Computed values

Compound	Symmetry	System	Functional	Remark	Result	lab value
Fe$_{13}$Ge$_{2}$(114) surface	#12	-	DFT (r2SCAN)	-	vacuum work function 4.7 eV	-
LiCaCoF6	P-31c	-	DFT (r2SCAN)	-	V/N 12 A^3/atom	-
AgAlGeSe$_{4}$	#82	-	the Wannier-Mott model (on r2SCAN's masses and permittivity)	by the Wannier-Mott model	calculated exciton binding energy included in the optical gap 0.04 eV	-
LaScSb	#139	-	DFT (r2SCAN)	-	density ρ 5.83 g/cm3; E$_{hull}$ (compound itself excluded from the hull) -16 meV/atom; E$_{coh}$ 4.54 eV/atom; density of states at the Fermi level 0.66 per eV per atom	-
chalcopyrite MgGeAs$_{2}$	-	-	derived from r2SCAN and from AFQMC on cohesion (with the RPA's size correction)	-	cohesive energy density (CED) by auxiliary-field QMC 0.1306 eV/Å³	-
ZrTa$_{2}$B$_{6}$(11$\bar{2}$1) surface	#191	-	DFT (r2SCAN)	-	surface energy 2.0 J m⁻²	-
HfAuGa	#187	-	DFT (r2SCAN)	-	modulus of elasticity in shear 71 GPa; modulus of elasticity 182 GPa	-
fcc Hg	#225	-	the RPA on formation and cohesion (on r2SCAN's orbitals)	-	cohesive energy in the random-phase approximation 0.39 eV/atom; formation energy from exact exchange plus RPA correlation (EXX+RPA) 0.00 eV/atom	Hg (solid, R-3m): cohesive energy 65 kJ/mol
AlCrF6	Fm-3m	-	DFT (r2SCAN)	-	formation energy -3.5 eV/atom	-
CrGeSbO$_{6}$	#102	start: r²SCAN	spin-polarised G0W0@r2SCAN	-	E(lowest empty d) − E$_{CBM}$ (G0W0, r2SCAN starting point) 0.72 eV	-
Sc$_{4}$AuCd$_{3}$(103) surface	#123	-	DFT (r2SCAN)	-	surface energy 1.3 J m⁻²	-
NiB	#63	-	DFT (r2SCAN)	-	V/N 8 A^3/atom	volume 8.02 Å³/atom (diffraction)
Zr$_{2}$Rh$_{5}$Ga	#55	-	DFT (r2SCAN)	-	magnetic moment per atom 0.0 Bohr magnetons per atom	-
Ge$_{3}$C$_{6}$O$_{6}$N$_{2}$H$_{14}$	#18	-	HSE06+D3	-	V/N 9 A^3/atom	volume 9.65 Å³/atom (295 K, diffraction)
ZrTi$_{2}$S	#63	-	DFT (PBEsol)	-	bulk modulus B$_{0}$ 151 GPa	-
ScAs$_{3}$Te$_{6}$	#11	-	hybrid DFT (HSE06)	-	calculated band-gap energy 0.3 eV	-
Cs$_{2}$As$_{3}$	#69	-	DD-r2SCANH with spin-orbit coupling	-	calculated band-gap energy 1.4 eV	-
YPd$_{2}$Al	#225	-	DFT (r2SCAN)	-	V/N 18 A^3/atom	-
half-Heusler ZrNiSn(210) surface	#216	spin-restricted	DFT (r2SCAN)	-	surface energy 2.1 J m⁻²	-
VMo$_{2}$O$_{6}$	#136	-	r2SCANh	-	maximum local magnetic moment 1.42 μ_B; magnetisation μ$_{0M}$ 0.37 T	-
Hf$_{2}$TiN$_{3}$	#139	-	DFT (r2SCAN)	-	formation energy -1.9 eV/atom	-
rock-salt BaTe	-	-	r2SCAN+rVV10	-	magnetic moment per atom 0.0 Bohr magnetons per atom	-
cubic perovskite KPaO$_{3}$	-	-	DFT (r2SCAN)	-	density ρ 6.39 g/cm3; E$_{hull}$ (compound itself excluded from the hull) -63 meV/atom; E$_{coh}$ 6.52 eV/atom	-
Ge$_{4}$SiS$_{6}$	#9	-	r2SCAN+rVV10	-	V/N 24 A^3/atom	-
VCrC	#18	-	DFT (PBEsol)	-	modulus of elasticity in shear 155 GPa; modulus of elasticity 393 GPa	-
T2-MgAl$_{2}$C$_{2}$	-	-	diffusion Monte Carlo on cohesion (with LDA's fixed nodes, against r2SCAN+rVV10)	-	cohesive energy correction ΔE$_{coh}$ from diffusion quantum Monte Carlo -0.20 eV/atom	-
MnFe$_{7}$(001) surface	#139	-	DFT (r2SCAN)	-	surface energy 1.9 J m⁻²	-
CaMg$_{4}$Au	#51	-	DFT (r2SCAN)	-	V/N 24 A^3/atom	-
wurtz-stannite Cu$_{2}$MgSiS$_{4}$	-	-	hybrid DFT (HSE06)	-	calculated band-gap energy 3.1 eV	band gap 3.2 eV (powder, UV/Vis/NIR diffuse reflectance)
half-Heusler PrPtBi	-	-	DFT (r2SCAN)	-	V/N 27 A^3/atom	-
La$_{3}$Sb$_{2}$S(10$\bar{1}$2) surface	#164	-	DFT (r2SCAN)	-	surface energy 0.5 J m⁻²	-
AgZn2InTe4	I-42m	-	r2SCAN+rVV10	-	magnetic moment per atom 0.0 Bohr magnetons per atom	-